Computed values

GGA-PBE run on ordered GaP0.5As0.5 [P3m1] finished: calculated lowest direct band-gap energy E_dir = 0.903 eV; vs experiment: GaP0.5As0.5 (alloy, F-43m): smallest direct gap = 2.04 eV (polycrystal, 1e+17 carriers per cm³, 300 K, electroreflectance)
HSE06@PBE run on ordered CaSe0.5Te0.5 [R-3m], (10-10) plane strained biaxially by -3%, remaining dimensions unchanged finished: calculated Eg = 2.28 eV
PET-MAD-S 1.6 (machine-learned potential) run on Al6Sb5As [Pm] finished: volume = 28.4 Å3/atom
CHGNet 0.3.0 (machine-learned potential) run on zinc-blende InP [F-43m], +1% biaxial strain in the (001) plane finished: energy relative to the unstrained structure = 0.567 meV per atom, mean in-plane stress σ∥ (positive = tensile) = 0.228 GPa
GGA-PBE run on Li2ScYS4 [C2/m] finished: formation energy = -1.83 eV/atom
DFT-LDA run on TiVMoN3 [P3m1] finished: density of electronic states g(E) within roughly 0.2 eV on either side of the Fermi level = 0.506 states/eV per atom
GGA-PBE run on rutile SnO2 [P42/mnm] finished: bulk modulus B = 153 GPa; vs experiment: bulk modulus = 212.31 GPa (rutile, 298 K, adiabatic, Hill average from single-crystal constants, ultrasonic pulse)
GGA-PBEsol run on PbZnS2 [P3m1] finished: hole eff. mass (directional harmonic avg.) = 0.556 mₑ
HSE06@PBE run on GaBP2 [R3m] finished: calculated lowest direct band-gap energy E_dir = 1.989 eV
WC run on Ni3Pd [Cmmm] finished: net magnetic moment μ = 0.53 μ_B/atom; vs experiment: Ni0.75Pd0.25 (alloy, Fm-3m): saturation moment per atom = 0.59 μB
GGA-PBEsol run on PbSnO3 [P4mm] (remark: doubtful) finished: calculated lowest direct band-gap energy E_dir = 2.155 eV; vs experiment: PbSnO3 (Fd-3m): band gap = 2.8 eV (powder, UV-vis diffuse reflectance)
Tersoff (force field) run on SiGe7 [P-43m], -2% biaxial strain in the (110) plane finished: volume = 21.6 Å3/atom